{"formula": "Ag3ICl2Br6", "sg": "#12", "xc": "HSE06", "volume [Å³/atom]": 32.2}
{"formula": "ordered Ba1.5Sr0.5Zn4AlSn3", "sg": "#42", "xc": "r2SCAN", "volume [Å³/atom]": 24.3}
{"formula": "ordered Pb2Sn0.5Ge0.5Br6", "sg": "#12", "xc": "rVV10", "volume [Å³/atom]": 34.3}
{"formula": "Hf2FePtSb2", "sg": "#122", "xc": "LDA", "volume [Å³/atom]": 19.2}
{"formula": "BaCuTe2", "sg": "P4/nmm", "xc": "MACE-MPA-0 (machine-learned potential)", "volume [Å³/atom]": 31.8}
{"formula": "ScPt2Si", "sg": "#63", "xc": "r2SCAN", "volume [Å³/atom]": 15.9}
{"formula": "ScU3Co6Ge2", "sg": "P3m1", "xc": "PBEsol", "volume [Å³/atom]": 13.9}
{"formula": "AgCo4MnSe8", "sg": "#216", "xc": "r2SCAN", "volume [Å³/atom]": 18.9}
{"formula": "BaHfSe3", "sg": "#2", "xc": "r2SCAN", "volume [Å³/atom]": 29.0}
{"formula": "NbMoO5", "sg": "#129", "xc": "CHGNet 0.3.0 (machine-learned potential)", "volume [Å³/atom]": 15.0}
{"formula": "Zr2Ti2CuAg", "sg": "#99", "xc": "r2SCAN", "volume [Å³/atom]": 18.2}
{"formula": "K2S2O5", "sg": "#11", "xc": "PBEsol", "volume [Å³/atom]": 17.7, "expt.": "volume = 17.50 Å³/atom (diffraction)"}
{"formula": "Co3NiPt4", "sg": "#139", "xc": "EAM (force field)", "volume [Å³/atom]": 12.8}
{"formula": "Bi2SnO5", "sg": "#36", "xc": "MACE-MPA-0 (machine-learned potential)", "volume [Å³/atom]": 16.6}
{"formula": "La2Ir2Al3", "sg": "#12", "xc": "PET-OMAD-S (machine-learned potential)", "volume [Å³/atom]": 20.4}
{"formula": "vanadium(IV) oxide", "sg": "#87", "xc": "SevenNet-0 (machine-learned potential)", "remark": "doubtful: it relaxed to a cell whose proportions differ from the given one's by over 8%", "volume [Å³/atom]": 12.6, "expt.": "VO2 (P21/c): volume = 9.79 Å³/atom (diffraction)"}